Calculated properties

formula & symmetry & experimental value & theory & formation energy [eV per atom] \\
\hline
monoclinic Na$_{2}$Ti$_{6}$O$_{13}$ & #12 & formation enthalpy = -6320 kJ/mol (powder, 298.15 K, hydrofluoric acid solution calorimetry) & hybrid DFT (HSE06) & -3.04 \\
orthorhombic Ca$_{7}$Mg$_{2}$Te$_{4}$Se$_{5}$ & #44 & - & DFT (r2SCAN) & -1.90 \\